Computed values

CsZn4P3 [R-3m] was studied in MACE-MPA-0 (machine-learned potential), where its shear modulus (VRH average) equals 22.13 GPa, its aggregate Young's modulus Y (VRH) equals 56.00 GPa, its elastic stiffness coefficient c$_{11}$ equals 89.93 GPa, its elastic stiffness coefficient c$_{12}$ equals 35.21 GPa, its elastic stiffness coefficient c$_{13}$ equals 21.36 GPa and its elastic stiffness coefficient c$_{33}$ equals 46.51 GPa. LuCu$_2$Al$_3$ [No. 191] was studied in PET-OMat-S (machine-learned potential), where its bulk modulus K equals 98 GPa. Within DFT-LDA, Li$_2$CN$_2$ [No. 139] is found to have a static dielectric constant ε$_0$ of 5.0. Within PET-OMat-S (machine-learned potential), ordered Mg$_{0.25}$Zn$_{0.75}$Se [No. 115] (remark: without LO-TO splitting) is found to have a highest-frequency Γ mode without LO–TO splitting of 319 cm-1. Within r2SCAN meta-GGA, Y$_2$BiTe [No. 123] is found to have a density of states N(E) averaged over approximately E$_F$ ± 0.4 eV of 0.393 states/eV per atom and a ΔE relative to the R$\bar{3}$m configuration of -4.201 meV per atom. Within PET-OMat-S (machine-learned potential), ordered Sc$_3$Mg$_{0.5}$Zn$_{0.5}$N [No. 155] (remark: doubtful) is found to have an elastic stiffness coefficient c$_{44}$ of 63.86 GPa, a Poisson's ratio (Voigt–Reuss–Hill average) of 0.215, a longitudinal wave speed c$_L$ in a polycrystal of 7.092 km/s, a transverse sound velocity v$_t$ of the polycrystalline aggregate of 4.275 km/s and a Debye temperature derived from elastic moduli of 538.7 K. Within HSE06 hybrid DFT, TiCrP [No. 189] (+0.8% biaxial strain parallel to (0001)) is found to have a calculated bandgap of 0.00 eV. Within DFT (PBEsol), In2GaAlSb4 [Amm2] is found to have a V/N of 31.7 A^3/atom. BaAuNiF$_6$ [No. 5] was studied in r2SCAN meta-GGA (remark: doubtful: it includes the strain energy of another functional's geometry), where its formation energy from the elements equals -2.42 eV per atom. Within SevenNet-l3i5 (machine-learned potential), Ba$_2$HfGeO$_6$ [No. 123] is found to have a formation energy from the elements of -2.73 eV per atom. VWRu$_2$Ni$_4$Si$_{10}$ [No. 5] was studied in r2SCAN meta-GGA, where its formation energy from the elements equals -0.32 eV per atom. Pb$_4$CdS$_3$Se$_2$ [No. 139] (-2.4% uniaxial deformation along [001]) was studied in HSE06 hybrid DFT, where its calculated smallest direct gap equals 0.940 eV, its E$_{strained}$ − E$_{unstrained}$ equals 5.385 meV per atom and its axial stress under uniaxial loading (tensile positive) equals -2.748 GPa. Co$_2$Pt$_4$AuCu [No. 99] (-3% biaxial strain parallel to (110)) was studied in r2SCAN meta-GGA, where its density of states N(E) averaged over approximately E$_F$ ± 0.2 eV equals 0.712 states/eV per atom, its spin polarization near the Fermi level equals -52.22 %, its largest atomic spin magnetic moment equals 2.245 μB, its E$_{strained}$ − E$_{unstrained}$ equals 17.00 meV per atom and its mean in-plane stress σ$_∥$ (positive = tensile) equals -7.010 GPa. WMo$_8$ [No. 139] was studied in DFT (PBEsol), where its density of states N(E) averaged over approximately E$_F$ ± 0.2 eV equals 0.607 states/eV per atom, its shear modulus (VRH average) equals 130.9 GPa, its aggregate Young's modulus Y (VRH) equals 340.7 GPa, its elastic stiffness coefficient c$_{11}$ equals 504.9 GPa, its elastic stiffness coefficient c$_{12}$ equals 172.1 GPa and its elastic stiffness coefficient c$_{13}$ equals 178.0 GPa. Hf$_2$Cr$_3$Fe [No. 166] was studied in DFT (PBEsol), where its net spin moment equals 0.07 Bohr magnetons per atom. CrPt$_2$Ga [No. 123] was studied in DFT-LDA, where its density of states N(E) averaged over approximately E$_F$ ± 0.4 eV equals 0.502 states/eV per atom and its largest atomic spin magnetic moment equals 3.209 μB. CrMnAl2 [P4/mmm] was studied in DFT (PBEsol), where its lowest q = 0 optical phonon frequency ν$_{opt}$ (minus sign if imaginary) equals 176.8 cm-1. Within rev-vdW-DF2, LaClAt$_2$ [No. 160] is found to have a formation energy from the elements of -1.82 eV per atom. Within HSE06 hybrid DFT, ScGeTaO$_6$ [No. 102] is found to have a calculated bandgap of 4.02 eV. Within DFT-LDA, Ge$_3$Ga$_2$Se$_3$Te$_3$ [No. 160] (remark: doubtful: it includes the strain energy of another functional's geometry) is found to have a formation energy from the elements of -0.24 eV per atom. Within r2SCAN meta-GGA, Y$_3$P$_2$Bi [No. 164] (P = 1 GPa) is found to have a density of states N(E) averaged over approximately E$_F$ ± 0.4 eV of 0.208 states/eV per atom. Ti$_3$Pb [No. 221] was studied in WC, where its lowest q = 0 optical phonon frequency ν$_{opt}$ (minus sign if imaginary) equals 135.3 cm-1, its reflectivity at 589 nm equals 60.82 %, its refractive index at 589 nm equals 2.792, its extinction coefficient κ (λ = 589 nm) equals 3.759, its refractive index at 193 nm equals 1.381 and its extinction coefficient κ (λ = 193 nm) equals 2.581. Within CHGNet 0.3.0 (machine-learned potential), B$_6$As$_5$Sb [No. 8] (+1% biaxial strain parallel to (001)) is found to have a V/N of 15.0 A^3/atom. Within TM, PbCdSe$_2$ [No. 156] (P = 8 GPa) is found to have a m$_h$* (harmonic average over directions) of 0.680 m_e. Ni$_2$AgCuIn$_8$ [No. 89] was studied in PET-OMat-S (machine-learned potential), where its bulk modulus K equals 63 GPa. Within rSCAN, ordered Mg$_{0.4}$Hg$_{0.6}$S [No. 119] is found to have a V/N of 24.6 A^3/atom. Within DFT (PBEsol), TiCo$_4$Al$_3$ [No. 139] (P = 9 GPa) is found to have a net spin moment of 0.05 Bohr magnetons per atom. CuAlF4 [P-43m] (at 4 GPa) was studied in r2SCAN meta-GGA, where its unit cell dimension a equals 4.254 Å, its volumetric mass density equals 3.591 g/cm^3, its average nearest-neighbor distance equals 1.729 Å, its shortest bond length from Al to its first coordination sphere equals 1.672 Å, its distance from Al to its farthest first-shell neighbor equals 1.672 Å and its ΔV/V$_0$ equals -5.257 %. Sc$_4$ZrFe$_5$ [No. 123] (P = 6 GPa) was studied in r2SCAN+rVV10 (remark: doubtful), where its density of states N(E) averaged over approximately E$_F$ ± 0.2 eV equals 1.104 states/eV per atom, its spin polarization near the Fermi level equals -53.95 % and its largest atomic spin magnetic moment equals 2.421 μB. Within r2SCAN+D3(BJ)-ATM, C$_{22}$H$_{14}$N$_2$ [No. 14] (P = 1.5 GPa) is found to have a V/N of 8.4 A^3/atom. Experiment gives C22H14N2 (P21/c) at ambient pressure a volume of 9.59 Å³/atom (293 K, diffraction). Cu$_2$ZnSiTe$_4$ [No. 1] was studied in PET-MAD-S 1.6 (machine-learned potential), where its ΔE relative to the I$\bar{4}$2m configuration equals 6.053 meV per atom. CoPO [No. 198] was studied in r2SCAN meta-GGA, where its V/N equals 10.5 A^3/atom.